Compound, Symmetry, Case, Functional, Remark, Highest-frequency Γ mode without LO–TO splitting [cm⁻¹], lab value
rhombohedral barium aluminum titanium oxide BaAl2TiO6, R32, -, LDA, without LO-TO splitting, 806, -
monoclinic indium aluminum oxide InAl3O6, Cm, -, PBE, without LO-TO splitting, 781, -
trigonal hafnium tungsten nitride HfWN2, P-3m1, -, PBEsol, without LO-TO splitting, 577, -
CdI2-type TiTe2, -, "biaxial ε_∥ = +2%, (0001) plane", PBE+D3(BJ), without LO-TO splitting, 273, -
molybdenum rhenium sulfide MoReS4, -, "nanosheet, strained -0.8% along both in-plane axes", PET-OMAD-S (machine-learned potential), without LO-TO splitting, 405, -
rhombohedral magnesium tin nitride MgSnN2, R-3m, -, PET-OMat-S+D3(BJ) (machine-learned potential), without LO-TO splitting, 595, -
orthorhombic ScLaO3, Pnma, under uniaxial strain of +1.5% in the [100] direction, PBEsol, without LO-TO splitting, 652, -
ZrTi2N3, I4/mmm, +1% biaxial strain in the (001) plane, PET-MAD-S 1.6 (machine-learned potential), without LO-TO splitting, 573, -
orthorhombic AlIn2P2Sb, Imm2, "biaxial ε_∥ = +1.5%, (100) plane", PET-OMAD-S (machine-learned potential), without LO-TO splitting, 371, -
hexagonal tantalum ruthenium nitride TaRuN2, P-6, -, MACE-MPA-0 (machine-learned potential), without LO-TO splitting, 468, -
rhombohedral GeSi3, R3m, "biaxial ε_∥ = -1.5%, (0001) plane", Tersoff (force field), without LO-TO splitting, 536, "Si0.75Ge0.25 (diamond-type random alloy, Fd-3m): highest zone-centre phonon = 502 cm⁻¹ (film, 300 K, Raman scattering)"
cubic Li-Mg-Pt compound LiMg2Pt, Fm-3m, "biaxial ε_∥ = -0.5%, (001) plane", PBEsol, without LO-TO splitting, 371, -